DFT results

We ran PBE on PbCd$_2$S$_3$ in No. 44 (remark: doubtful) and found that its electron effective mass m* is 0.46 m_e.
We ran PBEsol on LiNbP$_3$O$_{10}$H in No. 5 and found that its V/N is 16 Å³ per atom.
We ran PBE on RuCo$_2$PtSi$_8$ in No. 10 and found that its near-Fermi-level density of states (DOS, window half-width ≈ 0.4 eV) is 0.348 states/eV per atom.
When ordered In$_{0.5}$Ga$_{0.5}$P in No. 156 (ε$_{biax}$ = +1.2% in the (0001) plane) is calculated with GW (G0W0 from LDA), the computed bandgap energy is 1.1 eV. In experiments on unstrained In0.5Ga0.5P (phase not stated), the band gap is 1.86 eV (lattice-matched to GaAs; varies with ordering).
When TiSi2O6 in C222 is calculated with PBEsol, the computed minimum direct band gap is 4.303 eV.
When W$_2$CrO$_9$ in No. 123 (fixed W$_2$MoO$_9$ cell) is calculated with LAK, the near-Fermi-level density of states (DOS, window half-width ≈ 0.4 eV) is 0.343 states/eV per atom, the DOS spin polarization near E$_F$ is 13.82 % and the largest local magnetic moment (spin contribution) is 0.207 μ_B.
We ran PBE on Cu$_7$Al$_2$Ga$_2$ in No. 187 (uniaxial strain ε = +1% along [1$\bar{1}$00]) and found that its cell length a is 4.183 Å, its c-axis length is 10.08 Å, its volumetric mass density is 6.991 g/cc, its mean nearest-neighbour distance is 2.446 Å, its shortest Ga nearest-neighbour distance is 2.415 Å and its largest Ga–ligand distance in the first coordination shell is 2.873 Å.
We ran PET-OMAD-S (machine-learned potential) on Ga5P2Bi3 in Imm2 (-1.5% biaxial strain in the (100) plane) and found that its strain energy per atom is 3.485 meV per atom and its average in-plane stress (σ$_{xx}$ + σ$_{yy}$)/2 (tensile > 0) is -1.429 GPa.
When SnSi$_2$N$_4$ in No. 11 is calculated with HSE06@PBE, the computed bandgap energy is 3.6 eV.
We ran PET-OMat-S (machine-learned potential) on NaZn2Mg2 in I4/mmm (remark: doubtful: it relaxed to a cell whose proportions differ from the given one's by over 8%) and found that its V/N is 23 Å³ per atom.
When Pd$_4$GeHf in No. 187 is calculated with SevenNet-l3i5 (machine-learned potential), the elastic stiffness c44 is 8.94 GPa.
We ran SevenNet-0 (machine-learned potential) on ordered K$_{0.5}$Li$_{0.5}$TaO$_3$ in No. 5 (ε$_{biax}$ = +2% in the (010) plane) and found that its V/N is 15 Å³ per atom.
When ordered Ta$_{1.5}$Nb$_{1.5}$Si in No. 155 is calculated with PBEsol, the V/N is 16 Å³ per atom.
When cubic scandium(III) nitride is calculated with LDA, the V/N is 11 Å³ per atom. Experiment gives it a volume of 10.94 Å³/atom (diffraction).
When Al$_2$NP in No. 156 (ε$_{biax}$ = -2.25% in the (10$\bar{1}$0) plane) is calculated with LDA, the minimum optical phonon frequency ω$_{min}$ at the Γ point (imaginary modes negative) is 143.0 cm^-1.
When IrCoAl$_2$ in No. 123 is calculated with PBE, the direction-averaged resistivity scaling figure of merit (ρ$_{0λ}$) is 19.23 10⁻¹⁶ Ω m², the basal-plane resistivity scaling figure of merit (ρ$_{0λ}$) is 17.11 10⁻¹⁶ Ω m² and the out-of-plane (c-axis) ρλ product is 25.56 10⁻¹⁶ Ω m².
We ran r²SCAN on Ta$_3$VN$_4$O$_4$ in No. 8 (under uniaxial strain of +3% in the [010] direction, other dimensions fixed) and found that its strain energy per atom is 12.12 meV per atom and its longitudinal stress in uniaxial tension (+) or compression (−) is 10.19 GPa.
We ran PBEsol on RhCu in No. 187 and found that its volumetric mass density is 10.78 g/cc, its mean nearest-neighbour distance is 2.617 Å, its cell length a is 2.637 Å, its c-axis length is 4.257 Å and its mean bond length between the Rh site and its 12 nearest neighbours is 2.627 Å.
When tetragonal perovskite barium metatitanate (ε$_{biax}$ = -3% in the (100) plane) is calculated with PBEsol (remark: without LO-TO splitting), the highest phonon wavenumber at q = 0 (without LO–TO splitting) is 518 cm^-1. When unstrained BaTiO3 (P4mm) is measured, the highest zone-centre phonon is 515 cm⁻¹ (single crystal, Raman).
When Sc$_5$AlN$_6$ in No. 157 is calculated with PET-MAD-S 1.6 (machine-learned potential) (remark: without LO-TO splitting), the highest phonon wavenumber at q = 0 (without LO–TO splitting) is 659 cm^-1.
We ran PBE on WSiC$_2$ in No. 186 (ε$_{biax}$ = -3% in the (0001) plane) and found that its minimum optical phonon frequency ω$_{min}$ at the Γ point (imaginary modes negative) is 58.02 cm^-1.
When ordered NiGe$_{0.5}$Si$_{0.5}$ in No. 11 is calculated with PBEsol, the E$_{form}$ is -0.5 eV atom⁻¹.
We ran PBE+D3(BJ) on TiWS$_3$Se in No. 156 and found that its V/N is 18 Å³ per atom.
We ran LDA on a sheet of MoReS4 and found that its near-Fermi-level density of states (DOS, window half-width ≈ 0.2 eV) is 0.610 states/eV per atom.